formula  space group  system  theory  remark  result  measured
orthorhombic MnNi  Imma  -  DFT-r2SCAN  -  theoretical density 7.63 g/cm³; E_compound − E_competing phases 34 meV per atom; cohesive energy 4.20 eV/atom; N(E_F) 0.36 per eV per atom  -
ZnBeS2  Pmn21  -  DFT-r2SCAN  -  formation energy from the elements -1.08 eV/atom  -
Li12OsMo5O24  P1  (101) surface  DFT-r2SCAN  -  surface formation energy 0.51 J/m^2  -
trigonal GeS2  P-3c1  -  r2SCAN+D4  -  formation energy from the elements -0.27 eV/atom  GeS2 (P21/c): formation enthalpy = -125 kJ/mol (at 298 K, by fluorine bomb calorimetry)
CoB  Cmcm  (121) surface  DFT-r2SCAN  -  surface formation energy 2.45 J/m^2  -
trigonal Cs3Sc8Th3Se16  P3m1  -  DFT-PBEsol  -  theoretical density 5.70 g/cm³; E_compound − E_competing phases 37 meV per atom; N(E_F) 0.43 per eV per atom  -
alpha-Cu(NO3)2  -  -  r2SCAN+U+rVV10  -  B_0 19 GPa  -
triclinic ZrNb2Cl6  P-1  -  r2SCAN+rVV10  -  formation energy from the elements -1.68 eV/atom  -
orthorhombic Cr7C5  Pnma  -  DFT-PBEsol  -  average volume per atom 8.5 A^3/atom  -
hexagonal Pt2Ge  P63/mmc  (21-30) slab  DFT-r2SCAN  perhaps lowered by a distortion  surface formation energy 1.25 J/m^2  -
monoclinic Be2Sc2Al4O11  C2/c  -  TASK  -  calculated bandgap 6.11 eV  -
monoclinic ZnP2I  P21/c  -  DFT-r2SCAN  -  B_0 20 GPa  -
La2TiO5  P21/c  -  DFT-HSE06  -  average volume per atom 15.6 A^3/atom  La2TiO5 (Pnma): volume = 15.47 Å³/atom (diffraction)
orthorhombic Ge2SiSe4Br4  P2221  (001) slab  r2SCAN+rVV10  -  surface formation energy 0.11 J/m^2  -
monoclinic Li12Mg3Hf2Zr7N18  C2/m  -  DFT-HSE06  -  calculated SOC-corrected band gap 2.49 eV  -
monoclinic LiLa2NbO6  P21/c  -  DFT-r2SCAN  -  average volume per atom 12.9 A^3/atom  -